Calculated properties

In2AsSb [P-4m2, #115] / PBEsol (remark: without LO-TO splitting) / maximum zone-center phonon frequency (no LO-TO splitting) 197 1/cm
FeNiSi4 [P4/mmm] / PBEsol (remark: without LO-TO splitting) / maximum zone-center phonon frequency (no LO-TO splitting) 402 1/cm
lutetium fluoride LuF3 [P-3m1, #164], uniaxially strained by -2.4% along [0001] / PBE (remark: doubtful; without LO-TO splitting) / maximum zone-center phonon frequency (no LO-TO splitting) 491 1/cm; vs experimental value: unstrained LuF3 (Pnma): highest zone-centre phonon = 528 cm⁻¹ (295 K, polarized Raman)
anatase-type SnO2, (001) in-plane biaxial strain of +1.2% / revPBE+D3(BJ) (remark: without LO-TO splitting) / maximum zone-center phonon frequency (no LO-TO splitting) 685 1/cm; vs experimental value: unstrained SnO2 (rutile, P42/mnm): highest zone-centre phonon = 776 cm⁻¹ (single crystal, B2g, Raman)
NiAg2 [Immm] / MACE-MPA-0 (machine-learned potential) (remark: without LO-TO splitting) / maximum zone-center phonon frequency (no LO-TO splitting) 168 1/cm
anatase (TiO2), (100) in-plane biaxial strain of -2% / SevenNet-l3i5 (machine-learned potential) (remark: without LO-TO splitting) / maximum zone-center phonon frequency (no LO-TO splitting) 606 1/cm; vs experimental value: unstrained TiO2 (anatase, I41/amd): highest zone-centre phonon = 639 cm⁻¹ (powder, Raman)
SbBN2 [P-6m2, #187] / LDA (remark: without LO-TO splitting) / maximum zone-center phonon frequency (no LO-TO splitting) 830 1/cm
B1 LaTe / PW91 (remark: without LO-TO splitting) / maximum zone-center phonon frequency (no LO-TO splitting) 146 1/cm